First-principles data

When Pd3In [Pm-3m, no. 221] is calculated with r2SCAN meta-GGA, the ρ is 11.25 g/cm3, the ΔE vs. competing phases is 30 meV per atom, the cohesion energy is 4.14 eV per atom and the D(EF) is 0.75 per eV per atom.
We ran r2SCAN+rVV10 on a Li8As2Se(015) slab [Immm, no. 71] and found that its surface energy is 0.59 J m⁻².
We ran r2SCAN+rVV10 on RhIr4 [I4/m, no. 87] and found that its K0 is 374 GPa.
We ran r2SCAN meta-GGA on a La5RuTe4(110) slab [I4/m, no. 87] and found that its surface energy is 0.51 J m⁻².
When Zr4AlN2 [P6_3/mmc, no. 194] is calculated with r2SCAN meta-GGA, the enthalpy of formation is -1.24 eV per atom.
We ran r2SCAN meta-GGA on the (310) surface of Tb3Ni6Al2 [Im-3m] (no spin) and found that its surface energy is 1.67 J m⁻².
We ran r2SCANh on Ba16TiSn7O32 [C2/m, no. 12] and found that its theoretical Eg is 4.53 eV.
We ran r2SCAN meta-GGA on a Sr3La(CN2)2F5(110) slab [Cm, no. 8] and found that its surface energy is 0.74 J m⁻².
Experiment gives NiTeO3 (Pnma) an ordered moment of 1.88 μB (for Ni, along b, 2.5 K, neutron powder diffraction). We ran r2SCAN+U+rVV10 on NiTeO3 [Pnma, no. 62] and found that its maximum local magnetic moment is 1.69 μ_B, its μ_0M_s is 0.00 T and its E(lowest non-FM order) − E(FM) is -26 meV per magnetic atom.
We ran the study of adsorption in BEEF-vdW (on RPBE's structures) on the (211) surface of Au [Im-3m] and found that its BEEF-vdW ensemble standard deviation of the COOH adsorption energy is 0.20 eV, its BEEF-vdW ensemble standard deviation of E_ads(COOH) − E_ads(HCOO) is 0.14 eV and its BEEF-vdW ensemble standard deviation of the HCOO adsorption energy is 0.22 eV.
When ErCuGe [P6_3mc, no. 186] is calculated with r2SCAN meta-GGA, the K0 is 100 GPa.
When a Hf6Rh7Al16(111) slab [Fm-3m, no. 225] is calculated with r2SCAN meta-GGA, the surface energy is 1.92 J m⁻².
When BiInSe3 [R3m, no. 160] is calculated with r2SCAN+rVV10, the K0 is 35 GPa.
When Cs3SrCu4(SO4)8 [P1, no. 1] is calculated with r2SCAN+U (remark: the magnetic order is undecided), the maximum local magnetic moment is 1.03 μ_B, the μ_0M_s is 0.05 T and the E(lowest non-FM order) − E(FM) is -2 meV per magnetic atom.
When Er2Os [Pnma, no. 62] is calculated with r2SCAN meta-GGA, the enthalpy of formation is -0.32 eV per atom.
We ran RPBE on a ScTaN2(10-10) slab [P6_3/mmc, no. 194] and found that its DFT-RPBE adsorption energy E_ads of O is -2.455 eV.
We ran r2SCAN+rVV10 on a GaAlSb2(11-26) slab [R3m, no. 160] and found that its surface energy is 0.81 J m⁻².
We ran r2SCAN+rVV10 on CdZrTeO6 [P312, no. 149] and found that its average volume per atom is 13.0 Å³ per atom.
Experimentally, FeScO3 (R3c) has an ordered moment of 3.71 μB (for Fe, roughly, at 5 K). When LiNbO3-type FeScO3 [R3c] is calculated with HSE06 hybrid DFT, the maximum local magnetic moment is 3.94 μ_B, the μ_0M_s is 0.00 T and the E(lowest non-FM order) − E(FM) is -155 meV per magnetic atom.
We ran DD-r2SCANH with spin-orbit coupling on Y3GaS6 [Cmc2_1, no. 36] and found that its DD-r2SCANH minimum direct gap minus fundamental gap is 0.03 eV.
When Zr2SeS2 [Fddd, no. 70] is calculated with r2SCAN+rVV10, the theoretical Eg is 0.00 eV.
We ran an optimally tuned hybrid (PBE-based) on KBiO2 [C2/c, no. 15] and found that its tuned short-range exact-exchange mixing parameter is 21.2 % and its Wannier spread Ω of the orbital used for tuning is 1.14 Å².
When Li_i in alpha-cristobalite SiO2 is calculated with r2SCAN, against HSE06's band edges, the EC − ED is 1.80 eV and the min(ET − EV, EC − ET) for the deepest defect level is 1.80 eV.
When a WRu3(0001) slab [P6_3/mmc, no. 194] is calculated with RPBE, the DFT-RPBE adsorption energy E_ads of H is -0.56 eV, the adsorption energy of CO calculated with the RPBE functional is -1.709 eV and the ΔE(*H) − ΔE(*CO) (GGA-RPBE) is 1.15 eV.
When Ba3Ir2Ga [P4/mmm, no. 123] is calculated with r2SCAN meta-GGA, the K0 is 36 GPa.
When Hf5NiSn3 [P6_3/mcm, no. 193] is calculated with r2SCAN meta-GGA, the enthalpy of formation is -0.46 eV per atom.
We ran HSEsol on Sr8Ca15ZnSb16 [Cm] and found that its theoretical Eg is 1.54 eV.
We ran r2SCAN meta-GGA on Gd2Os [I4/mmm, no. 139] and found that its enthalpy of formation is -0.15 eV per atom.
We ran HSE06 hybrid DFT on NdCuS2 [P21/c] (remark: 4f levels left out) and found that its theoretical Eg is 2.05 eV.
We ran r2SCAN meta-GGA on Fe6AlGe [R-3m] and found that its surface energy for the energetically favored orientation and termination is 1.09 J m⁻² and its WF of the most easily formed facet in its most stable termination is 4.77 eV.
When Dy3AsSe2 [Immm, no. 71] is calculated with r2SCAN+rVV10 (remark: 4f moments left out), the total magnetic moment per atom is 0.00 μ_B/atom.
When a Rh5B4(0001) slab [P6_3/mmc, no. 194] is calculated with r2SCAN meta-GGA, the ΔE_CO* (r2SCAN) is -1.936 eV.